K2CuP (Cmcm) by HSE06 => calculated widest gap near the Fermi level 1.912 eV, calculated gap between filled and empty levels 1.912 eV
HfB12 (Fm-3m), Ga substituting for B, 8.33% Ga by PBEsol => density of states within about 0.4 eV of the Fermi level 0.121 states/eV per atom
tetragonal Hf₄MoPd(110) (P4/mmm), film thickness 4.7 Å by HSE06 => calculated band gap 0.00 eV
monoclinic KFeAgF₆ (C2) by HSE06 => calculated gap between filled and empty levels 2.975 eV, largest spin moment on one atom 4.203 μB
chalcopyrite ZnGeP₂ (I4̄2d) by HSE06 => bulk modulus 83 GPa [lab value: bulk modulus 79 GPa (energy-dispersive x-ray diffraction in a diamond anvil cell)]
fergusonite LuNbO₄, substitutional manganese on the niobium site, 1-in-4 replacement by mTASK => net spin moment of the cell 2 μB, largest spin moment on one atom 2.085 μB
monoclinic Pd₈Cu₃ (C2/m) by MEAM (force field) => bulk modulus 185 GPa
trigonal Y₃IrNi₂Al₃ (P31m), neutral nickel antisite on the yttrium site, supercell size: 27 atoms by PBEsol => density of states within about 0.4 eV of the Fermi level 0.649 states/eV per atom
orthorhombic CoCrFeO₄ (Imma) by PBEsol+DMFT (remark: not the ground state) => largest lasting moment of a d shell in the paramagnet 4.748 μB, largest instantaneous moment of a d shell 4.773 μB
Th3P4-type La₃Te₄, neutral tellurium-site vacancy, supercell size: 28 atoms by HSE03 => density of states within about 0.4 eV of the Fermi level 0.623 states/eV per atom
rhombohedral Cm₃CdO₄ (R3̄m), neutral cadmium-site vacancy, supercell size: 32 atoms by PBEsol+U (remark: doubtful) => density of states within about 0.4 eV of the Fermi level 0.274 states/eV per atom, spin polarisation near the Fermi level -1.86 %
rhombohedral Pd₃Se₈ (R3̄) by vdW-DF2 => density of states within about 0.4 eV of the Fermi level 0.566 states/eV per atom
tetragonal HfNbMn₂(110) (P4/mmm), film thickness 6.5 Å by PBEsol => surface energy 2.62 J/m²
orthorhombic Y₃GaSe₆ (Cmc2₁) by GLLB-SC => calculated band gap 2.83 eV
tetragonal V₈Rh (I4/mmm), neutral vanadium-site vacancy (next to 8 V), rhodium-rich, 27 atoms/cell by rev-vdW-DF2 (remark: doubtful: it includes the strain energy of another functional's geometry) => defect formation energy 2.68 eV
cubic LaNi₄Cu (F4̄3m) by rMS-RPBEl => density of states within about 0.4 eV of the Fermi level 0.950 states/eV per atom
monoclinic In₂GaAs₂Sb (C2/m) by HSE06 => density of states within about 0.4 eV of the Fermi level 0.382 states/eV per atom
monoclinic Ta₄Nb₄HfTiC₁₀ (P2/m) by MACE-MPA-0 (machine-learned potential) => volume 11.3 Å³ per atom
triclinic Pt₄Co₃NiGa₄ (P1̄) by r2SCAN => energy of formation -0.40 eV per atom
Ca2ZrSnN4 (P2/m) by r2SCAN => lattice constant a 5.761 Å, lattice constant b 3.300 Å, lattice constant c 5.947 Å, density 5.403 g/cm³, mean distance to the nearest neighbour 2.300 Å, β of the conventional cell 109.8 °
Fe2AgS3 (Cmce), Zn substituting for Ag, 1 in 4 by r2SCAN+rVV10 => substitution energy -0.75 eV
orthorhombic SrMg₂Au (Cmcm), substitutional potassium on the strontium site, 1-in-8 replacement by r2SCAN => substitution energy 1.15 eV
CdO (Fm-3m), N substituting for O, 1 in 16 by r2SCAN => lattice constant a 4.726 Å, mean distance from the doped site to its 6 nearest neighbours 2.345 Å, change in volume per atom 0.070 %
tetragonal TiTa₄W₅(110) (P4/mmm), film thickness 6.8 Å by r2SCAN => surface energy 3.02 J/m²
tetragonal Sc₂Pt₄ZnSi₃ (P4̄m2), neutral interstitial platinum, 30-site supercell, all Δμ = 0 relative to the elemental phases by PBEsol => defect formation energy 0.33 eV
Ti2NbPd (P4/mmm), (110) surface, 9.0 Å film by PBEsol => work function 4.22 eV
monoclinic Ca₆Pd₅ (C2/m), substitutional platinum on the palladium site (site 1 of 3), 1-in-15 replacement by HSE06 => density of states within about 0.4 eV of the Fermi level 0.328 states/eV per atom
cubic BaF2 (Fm-3m) by HSE06 => calculated band gap 8.74 eV [lab value: band gap 10.59 eV (fluorite, low temperature)]
monoclinic In₄Ga₂As₃Sb₃ (Pm) by r2SCAN => lattice constant a 7.582 Å, lattice constant b 4.377 Å, lattice constant c 10.76 Å
AlTe, 2D form by r2SCAN => electron affinity 3.05 eV
tetragonal YSc₂In₂N₅ (I4/mmm) by r2SCAN => energy of formation -1.22 eV per atom
tetragonal ScCu₄ZnAl₂ (P4/mmm) by r2SCAN => lattice constant a 4.205 Å, lattice constant c 6.248 Å